DFT-PBEsol predicts that NbB2 (niobium diboride) (I4_1/amd) has a phonon-limited basal-plane resistivity at room temperature of 8.200 μΩ·cm, a phonon-induced electrical resistivity in the c direction at room temperature of 8.861 μΩ·cm, a λ of 0.622 and an electron MFP at room temperature of 7.848 nm. As measured, NbB2 (P6/mmm) has a resistivity of 32 μΩ cm (300 K) and an electron–phonon coupling constant of 0.36 (polycrystal, by McMillan's formula, McMillan formula from calorimetric Tc and Debye temperature).
DFT-r2SCAN predicts that Zn2Ni2Ge (P-3m1) has a phonon-limited basal-plane resistivity at room temperature of 8.044 μΩ·cm, a phonon-induced electrical resistivity in the c direction at room temperature of 13.80 μΩ·cm, a λ of 0.311 and an electron MFP at room temperature of 10.31 nm.
DFT-r2SCAN gives Zr2BaAs2 (I4/mmm) a phonon-limited basal-plane resistivity at room temperature of 41.21 μΩ·cm, a phonon-induced electrical resistivity in the c direction at room temperature of 88.08 μΩ·cm, a λ of 0.641 and an electron MFP at room temperature of 3.580 nm.
DFT-r2SCAN predicts that IrRh2Pt (I4/mmm) has a phonon-limited basal-plane resistivity at room temperature of 6.655 μΩ·cm, a phonon-induced electrical resistivity in the c direction at room temperature of 9.859 μΩ·cm, a λ of 0.391 and an electron MFP at room temperature of 6.935 nm.
DFT-r2SCAN predicts that PtCaN (P4_2/mmc) has a phonon-limited basal-plane resistivity at room temperature of 3.344 μΩ·cm, a phonon-induced electrical resistivity in the c direction at room temperature of 132.7 μΩ·cm, a λ of 0.112 and an electron MFP at room temperature of 29.55 nm.
DFT-PBEsol predicts that V2AsC (P63/mmc) has a phonon-limited basal-plane resistivity at room temperature of 33.10 μΩ·cm, a phonon-induced electrical resistivity in the c direction at room temperature of 21.44 μΩ·cm, a λ of 0.454 and an electron MFP at room temperature of 4.321 nm. Experimentally, it has a resistivity of 64 μΩ cm (211 MAX phase, 300 K).
DFT-r2SCAN gives AgMgSr2 (R3m) a phonon-limited basal-plane resistivity at room temperature of 15.18 μΩ·cm, a phonon-induced electrical resistivity in the c direction at room temperature of 18.86 μΩ·cm, a λ of 0.258 and an electron MFP at room temperature of 11.23 nm.
DFT-r2SCAN predicts that PtRh (P4/mmm) has a phonon-limited basal-plane resistivity at room temperature of 7.501 μΩ·cm, a phonon-induced electrical resistivity in the c direction at room temperature of 6.910 μΩ·cm, a λ of 0.514 and an electron MFP at room temperature of 5.392 nm.
DFT-r2SCAN predicts that W2MoB2 (P4/mbm) has a phonon-limited basal-plane resistivity at room temperature of 17.93 μΩ·cm, a phonon-induced electrical resistivity in the c direction at room temperature of 26.46 μΩ·cm, a λ of 0.639 and an electron MFP at room temperature of 5.256 nm.
DFT-PBEsol gives Al2ZnMgSr (I-4m2) (on the lattice of SrMgZnGa2) a phonon-limited basal-plane resistivity at room temperature of 14.53 μΩ·cm, a phonon-induced electrical resistivity in the c direction at room temperature of 10.57 μΩ·cm, a λ of 0.326 and an electron MFP at room temperature of 10.91 nm.
DFT-r2SCAN gives α-WB (I41/amd) a phonon-limited basal-plane resistivity at room temperature of 13.54 μΩ·cm, a phonon-induced electrical resistivity in the c direction at room temperature of 18.66 μΩ·cm, a λ of 0.464 and an electron MFP at room temperature of 7.623 nm. When WB (β, Cmcm) is measured, the resistivity is 86 μΩ cm. When WB (β, orthorhombic Bf CrB-type, Cmcm) is measured, the resistivity is 25 μΩ cm.
DFT-r2SCAN predicts that Al2ZnTa (I4/mmm) has a phonon-limited basal-plane resistivity at room temperature of 16.10 μΩ·cm, a phonon-induced electrical resistivity in the c direction at room temperature of 17.59 μΩ·cm, a λ of 0.256 and an electron MFP at room temperature of 10.14 nm.
DFT-PBEsol gives InPd (P6_3/mmc) a phonon-limited basal-plane resistivity at room temperature of 6.247 μΩ·cm, a phonon-induced electrical resistivity in the c direction at room temperature of 15.20 μΩ·cm, a λ of 0.346 and an electron MFP at room temperature of 14.85 nm.
DFT-r2SCAN predicts that AlZn2Ba (R-3m) has a phonon-limited basal-plane resistivity at room temperature of 30.84 μΩ·cm, a phonon-induced electrical resistivity in the c direction at room temperature of 92.80 μΩ·cm, a λ of 0.856 and an electron MFP at room temperature of 4.128 nm.
DFT-r2SCAN predicts that HfAg5 (P-62m) has a phonon-limited basal-plane resistivity at room temperature of 21.66 μΩ·cm, a phonon-induced electrical resistivity in the c direction at room temperature of 22.60 μΩ·cm, a λ of 0.455 and an electron MFP at room temperature of 6.320 nm.
DFT-r2SCAN predicts that CuLuGe (P6_3mc) (remark: doubtful) has a phonon-limited basal-plane resistivity at room temperature of 19.80 μΩ·cm, a phonon-induced electrical resistivity in the c direction at room temperature of 63.62 μΩ·cm, a λ of 0.095 and an electron MFP at room temperature of 25.74 nm.
DFT-r2SCAN gives AlGaNAs (P3m1) (remark: doubtful) a phonon-limited basal-plane resistivity at room temperature of 46.03 μΩ·cm, a phonon-induced electrical resistivity in the c direction at room temperature of 61.89 μΩ·cm, a λ of 0.268 and an electron MFP at room temperature of 15.87 nm.
DFT-PBEsol predicts that ZrGe (zirconium monogermanide) (P6_3/mmc) has a phonon-limited basal-plane resistivity at room temperature of 31.10 μΩ·cm, a phonon-induced electrical resistivity in the c direction at room temperature of 22.65 μΩ·cm, a λ of 0.246 and an electron MFP at room temperature of 10.09 nm. Experiment gives ZrGe (Pnma) a resistivity of 61.8 μΩ cm (298 K).
DFT-r2SCAN predicts that AlGaNiPd (P4mm) has a phonon-limited basal-plane resistivity at room temperature of 10.10 μΩ·cm, a phonon-induced electrical resistivity in the c direction at room temperature of 11.97 μΩ·cm, a λ of 0.485 and an electron MFP at room temperature of 10.18 nm.
DFT-PBEsol gives YSr2S3 (P-3m1) (on the lattice of Ca2YS3) a phonon-limited basal-plane resistivity at room temperature of 17.07 μΩ·cm, a phonon-induced electrical resistivity in the c direction at room temperature of 63.03 μΩ·cm, a λ of 0.211 and an electron MFP at room temperature of 12.37 nm.
DFT-r2SCAN gives Zn2ZrSc (P4/mmm) a phonon-limited basal-plane resistivity at room temperature of 36.93 μΩ·cm, a phonon-induced electrical resistivity in the c direction at room temperature of 61.44 μΩ·cm, a λ of 0.391 and an electron MFP at room temperature of 3.793 nm.
DFT-PBEsol gives MoZrC (P31m) (on the lattice of TiMoC) a phonon-limited basal-plane resistivity at room temperature of 74.36 μΩ·cm, a phonon-induced electrical resistivity in the c direction at room temperature of 54.11 μΩ·cm, a λ of 0.364 and an electron MFP at room temperature of 4.049 nm.
DFT-r2SCAN gives Ni2IrMgC (P4/mmm) a phonon-limited basal-plane resistivity at room temperature of 36.38 μΩ·cm, a phonon-induced electrical resistivity in the c direction at room temperature of 35.02 μΩ·cm, a λ of 0.603 and an electron MFP at room temperature of 5.367 nm.
DFT-PBEsol gives Sn2PdCo (P-3m1) (on the lattice of CoCuSn2) a phonon-limited basal-plane resistivity at room temperature of 6.078 μΩ·cm, a phonon-induced electrical resistivity in the c direction at room temperature of 19.95 μΩ·cm, a λ of 0.260 and an electron MFP at room temperature of 11.80 nm.
DFT-r2SCAN predicts that Al3CuCa2 (R-3m) has a phonon-limited basal-plane resistivity at room temperature of 15.19 μΩ·cm, a phonon-induced electrical resistivity in the c direction at room temperature of 18.23 μΩ·cm, a λ of 0.361 and an electron MFP at room temperature of 9.220 nm.
DFT-r2SCAN predicts that NiPdNbTa (P4mm) has a phonon-limited basal-plane resistivity at room temperature of 17.63 μΩ·cm, a phonon-induced electrical resistivity in the c direction at room temperature of 24.26 μΩ·cm, a λ of 0.374 and an electron MFP at room temperature of 7.787 nm.
DFT-r2SCAN gives Ti2Hf2N3 (I4/mmm) a phonon-limited basal-plane resistivity at room temperature of 44.16 μΩ·cm, a phonon-induced electrical resistivity in the c direction at room temperature of 39.50 μΩ·cm, a λ of 0.592 and an electron MFP at room temperature of 4.013 nm.
DFT-PBEsol gives AgTi (P-3m1) (2 + 2 superlattice) a phonon-limited basal-plane resistivity at room temperature of 80.72 μΩ·cm, a phonon-induced electrical resistivity in the c direction at room temperature of 83.34 μΩ·cm, a λ of 0.742 and an electron MFP at room temperature of 2.091 nm.
DFT-r2SCAN predicts that Hf2Nb2Cu (I4/mmm) has a phonon-limited basal-plane resistivity at room temperature of 24.63 μΩ·cm, a phonon-induced electrical resistivity in the c direction at room temperature of 62.36 μΩ·cm, a λ of 0.638 and an electron MFP at room temperature of 3.329 nm.
DFT-r2SCAN predicts that CoLuBN (P4/nmm) has a phonon-limited basal-plane resistivity at room temperature of 13.89 μΩ·cm, a phonon-induced electrical resistivity in the c direction at room temperature of 17.43 μΩ·cm, a λ of 0.106 and an electron MFP at room temperature of 22.01 nm.
DFT-r2SCAN gives La2PTe (P4/mmm) (on the lattice of La2AsTe) a phonon-limited basal-plane resistivity at room temperature of 24.96 μΩ·cm, a phonon-induced electrical resistivity in the c direction at room temperature of 30.50 μΩ·cm, a λ of 0.300 and an electron MFP at room temperature of 8.380 nm.
DFT-r2SCAN predicts that ordered Lu2CS0.5Se0.5 (P-6m2) (on the lattice of Sc4C2SSe) (remark: doubtful) has a phonon-limited basal-plane resistivity at room temperature of 36.59 μΩ·cm, a phonon-induced electrical resistivity in the c direction at room temperature of 80.72 μΩ·cm, a λ of 0.129 and an electron MFP at room temperature of 20.62 nm.